{"compound": "Pb4CdS5", "space_group": "I4", "method": "DFT (LDA)", "V/N [Å3/atom]": 24.2}
{"compound": "PdSn2", "space_group": "Fm-3m", "system": "uniaxial strain ε = +3% along [001]", "method": "revTPSS", "V/N [Å3/atom]": 22.5, "measured": "unstrained PdSn2 (I41/acd): volume 21.37 Å³/atom (diffraction)"}